{"formula": "BiCaIO2(110) surface", "sg": "Cmcm, orthorhombic", "case": "10.5 Å thick film", "xc": "DFT (LDA)", "ionization potential (IP) [eV]": 5.65}
{"formula": "Fe6SiGe2", "sg": "P31m", "xc": "DFT (r2SCAN)", "DOS near E_F (about ±0.4 eV) [states/eV per atom]": 0.466, "spin polarisation of the electronic states near the Fermi level [%]": -57.05, "largest local spin magnetic moment μ_spin [Bohr magnetons]": 2.666}
{"formula": "alpha-Si2U", "xc": "BEEF-vdW", "enthalpy of formation [eV per atom]": -0.34, "experiment": "formation enthalpy = -131 kJ/mol (direct-reaction calorimetry)"}
{"formula": "NiZn4Zr5(101) surface", "sg": "P4/mmm, tetragonal", "case": "9.6 Å thick film", "xc": "r2SCAN+rVV10", "computed band gap [eV]": 0.00}
{"formula": "CHf2Sb", "sg": "P6_3/mmc, hexagonal", "case": "neutral Hf on the Sb site (HfSb), supercell of 32 atoms", "xc": "rev-vdW-DF2", "DOS near E_F (about ±0.4 eV) [states/eV per atom]": 0.534}
{"formula": "InS6Ti3", "sg": "R-3, rhombohedral", "case": "neutral Ti interstitial (Ti(i)), supercell of 40 atoms", "xc": "DFT-PBEsol", "DOS near E_F (about ±0.4 eV) [states/eV per atom]": 0.465}
{"formula": "Cd3HgMgTe5(010) surface", "sg": "Cm, monoclinic", "case": "4.6 Å thick film", "xc": "rMS-RPBEl", "CBM depth below vacuum [eV]": 3.20}
{"formula": "Heusler Co2MnGa", "sg": "Fm-3m", "case": "Sn substituting for Ga, 1 in 8", "xc": "GAM", "DOS near E_F (about ±0.4 eV) [states/eV per atom]": 0.865, "spin polarisation of the electronic states near the Fermi level [%]": -19.81, "total magnetization of the cell [Bohr magnetons]": 39.49, "largest local spin magnetic moment μ_spin [Bohr magnetons]": 3.183}
{"formula": "Al3As4In4Sb3", "sg": "Cm, monoclinic", "case": "neutral vacancy on the In sublattice (VIn) (next to 3 As and 1 Sb), supercell of 42 atoms", "xc": "DFT-PBEsol", "remark": "doubtful: it relaxed to a cell whose proportions differ from the given one's by over 8%", "total magnetization of the cell [Bohr magnetons]": 0.193, "largest local spin magnetic moment μ_spin [Bohr magnetons]": 0.022}
{"formula": "NiO4S", "sg": "Cmcm, orthorhombic", "case": "neutral Ni on the S site (NiS), supercell of 36 atoms", "xc": "r2SCAN+rVV10", "remark": "not the ground state", "total magnetization of the cell [Bohr magnetons]": 14, "largest local spin magnetic moment μ_spin [Bohr magnetons]": 1.723}
{"formula": "Hg3Te5Zn2", "sg": "I-4m2, tetragonal", "xc": "Stillinger-Weber (force field)", "lowest zone-center optical phonon frequency (negative if imaginary) [cm^-1]": 29.54}
{"formula": "Co2ScTi", "sg": "P4/mmm, tetragonal", "xc": "PET-OMat-S (machine-learned potential)", "V/N [Å³/atom]": 14.2}
{"formula": "In3ScZr2(100) surface", "sg": "Cmmm, orthorhombic", "case": "13.2 Å thick film", "xc": "DFT (r2SCAN)", "mean NN distance [Å]": 3.091, "z_max − z_min of the slab's atomic positions [Å]": 11.30, "separation of the closest pair of atoms [Å]": 3.073}
{"formula": "Co4FeNi4(001) surface", "sg": "I4/mmm, tetragonal", "case": "5.2 Å thick film", "xc": "DFT (LDA)", "magnetic moment per atom [μ_B/atom]": 1.39}
{"formula": "Ca2Ga4PtZn3", "sg": "P-4m2, tetragonal", "case": "Zr substitutional on Ca (ZrCa), 1 in every 8 substituted", "xc": "N12", "remark": "doubtful: it includes the strain energy of another functional's geometry", "substitutional energy [eV]": 0.08}
{"formula": "Ta3V3SiGe2", "sg": "P-62m", "xc": "DFT (LDA)", "magnetic moment per atom [μ_B/atom]": 0.19}